Computed values

We ran band alignment in G0W0 (on r2SCAN's bands) on a monoclinic thallium bismuth chloride TlBiCl6(100) slab (#12) and found that its G0W0 ionization potential is 8.87 eV and its G0W0 electron affinity of the most stable surface is 5.76 eV.

When a monoclinic NbO2Br(001) slab (#11) is calculated with band alignment in G0W0 (on r2SCAN's bands), the G0W0 ionization potential is 8.58 eV and the G0W0 electron affinity of the most stable surface is 5.18 eV.

We ran band alignment in G0W0 (on r2SCAN's bands) on the (110) surface of cassiterite (SnO2) and found that its G0W0 ionization potential is 9.60 eV and its G0W0 electron affinity of the most stable surface is 6.20 eV. Experiment gives SnO2 (P42/mnm) an electron affinity of 4.8 eV. Experiment gives SnO2 (rutile, P42/mnm) an ionisation energy of 8.5 eV.

We ran band alignment in G0W0 (on r2SCAN's bands) on a tetragonal lead titanium oxide PbTi3O8(100) slab (#113) and found that its G0W0 ionization potential is 8.28 eV and its G0W0 electron affinity of the most stable surface is 5.59 eV.

We ran band alignment in G0W0 (on r2SCAN's bands) on a rhombohedral Pb2MgTeO6(11-20) slab (#148) and found that its G0W0 ionization potential is 7.17 eV and its G0W0 electron affinity of the most stable surface is 2.51 eV.

We ran band alignment in G0W0 (on r2SCAN's bands) on the (001) surface of ZrNCl (P4/nmm) and found that its G0W0 ionization potential is 8.43 eV and its G0W0 electron affinity of the most stable surface is 5.35 eV.

We ran G0W0 from r2SCAN, with the vacuum from r2SCAN on the (001) surface of YBi2ReO8 (P-1) and found that its G0W0 ionization potential is 8.88 eV and its E_vac − E_CBM (G_0W_0) is 5.05 eV.

We ran band alignment in G0W0 (on r2SCAN's bands) on a rhombohedral rubidium yttrium oxide RbYO2(10-14) slab (#166) and found that its G0W0 ionization potential is 5.40 eV and its G0W0 electron affinity of the most stable surface is -0.63 eV.